{"compound": "Br2 P2 Pt1 V2", "space_group": "No. 12", "method": "SevenNet-l3i5 (machine-learned potential)", "bulk modulus B0 [GPa]": 84}
{"compound": "Al4 Cu1 Rh1", "space_group": "No. 97", "system": "[110] axis strained uniaxially by +2%", "method": "MACE-MPA-0 (machine-learned potential)", "ΔE vs. the undeformed cell [meV/atom]": 3.245, "tension-positive uniaxial stress [GPa]": 3.414}
{"compound": "zirconium tetrachloride", "space_group": "No. 13", "system": "shear strain of +0.75% between the [010] and [001] directions", "method": "HSE06@PBE", "theoretical band gap Eg [eV]": 5.2}
{"compound": "Ga3 In1 S4", "space_group": "No. 156", "method": "DFT-LDA", "volume [A^3/atom]": 22}
{"compound": "Sc4 Se3 Te3", "space_group": "No. 5", "system": "shear strain of +1.2% between the [010] and [001] directions", "method": "PW91", "theoretical minimum direct band gap [eV]": 0.752}
{"compound": "fluorite-type nickel disilicide", "system": "under an applied pressure of 8 GPa", "experimental value": "NiSi2 (Fm-3m) at ambient pressure: plasma energy 4.6 eV (Drude fit to optical constants)", "method": "DFT (PBE)", "electronic density of states near the Fermi level (within about 0.2 eV) [states/eV per atom]": 0.292, "⟨vF⟩ [10⁵ m/s]": 6.501, "ħω_p (directional average) [eV]": 5.493, "direction-averaged ρλ [10⁻¹⁶ Ω m²]": 13.02}
{"compound": "cubic perovskite lead titanate", "method": "DFT (PBE)", "lowest ω_opt(Γ) (< 0 if imaginary) [cm-1]": -186.7}
{"compound": "Ba3NiNb2O9", "space_group": "P-3m1", "experimental value": "a = 5.755, c = 7.065 Å (2 K, neutron powder diffraction)", "method": "PBE+U", "a-axis lattice constant [Å]": 5.828, "c-axis lattice parameter [Å]": 7.159}